Calculated properties

InGa2Al3P6 (space group R3) was studied in hybrid DFT (HSE06), where its calculated lowest direct band-gap energy E_dir equals 2.517 eV. Within DFT (r2SCAN), Ir1 Ni11 (space group #189) is found to have a volume of 10.9 Å3/atom. Ca1 Fe1 Ge2 Rh1 (space group #119) was studied in DFT-PBEsol, where its density of states within about 0.2 eV of the Fermi energy equals 0.634 states/eV per atom, its spin polarization near the Fermi level equals -40.68 % and its largest atomic spin magnetic moment equals 0.629 μB. Within DFT (LDA), C5 Si3 Ta1 Ti1 (space group #156) is found to have a density of states within about 0.2 eV of the Fermi energy of 0.308 states/eV per atom. Co1 Fe6 (space group #166) was studied in BEEF-vdW, where its total magnetic moment per atom equals 2.30 μB per atom. Within r²SCAN+D3(BJ), C16H11N3 (space group P-1) is found to have a volume of 9.5 Å3/atom. Experimentally, it has a volume of 9.89 Å³/atom (293 K, diffraction). Within PET-OMat-S (machine-learned potential), Cd1 Mg1 O4 Sn2 (space group #65) is found to have a wavenumber of the lowest-lying optical phonon at the Brillouin zone centre (negative if imaginary) of -236.8 1/cm. Within DFT (r2SCAN), CdMn2O4 (space group Imma) is found to have a direction-averaged hole mass m_h (harmonic mean) of 0.987 m0, a Voigt–Reuss–Hill shear modulus of 50.44 GPa, an aggregate Young's modulus Y (VRH) of 135.0 GPa, a largest atomic spin magnetic moment of 4.089 μB, a Poisson's ratio (Voigt–Reuss–Hill average) of 0.338 and a v_L (polycrystal) of 5.979 km s⁻¹. Co1 Ge1 Mn1 Rh1 (space group #216) (uniaxial [111] strain of -2%) was studied in DFT (LDA), where its calculated E_gap equals 0.00 eV. B1 Pt2 (space group #58) was studied in hybrid DFT (HSE06), where its calculated E_gap equals 0.00 eV. Co2Pd2Pt (space group I4mm) was studied in EAM (force field), where its single-crystal elastic constant C44 equals 89.36 GPa, its Poisson's ratio (Voigt–Reuss–Hill average) equals 0.368, its v_L (polycrystal) equals 4.677 km s⁻¹, its transverse wave speed c_T in a polycrystalline solid equals 2.139 km s⁻¹ and its θ_D from elastic constants equals 302.9 K. Zn2As2O7 (zinc pyroarsenate) (space group #2) was studied in DFT-PBEsol, where its bulk elastic modulus equals 115 GPa. C2H6Cl5TaTe (space group #36) (under 3 GPa pressure) was studied in DFT (LDA) (remark: doubtful), where its electron band mass equals 2.31 m0. TiCu4Cd (space group F-43m) was studied in hybrid DFT (HSE06), where its density of states within about 0.2 eV of the Fermi energy equals 0.216 states/eV per atom, its Voigt–Reuss–Hill shear modulus equals 56.70 GPa, its aggregate Young's modulus Y (VRH) equals 147.7 GPa, its single-crystal elastic constant C11 equals 190.6 GPa, its single-crystal elastic constant C12 equals 91.93 GPa and its single-crystal elastic constant C44 equals 62.21 GPa. Within DFT (r2SCAN), Pb5Sn3 (space group P4/mmm) is found to have a volume of 29.8 Å3/atom. Within DFT-PBEsol, YZn2Ga6 (space group P6/mmm) (on the lattice of YAl2Ga6) is found to have a calculated E_gap of 0.00 eV.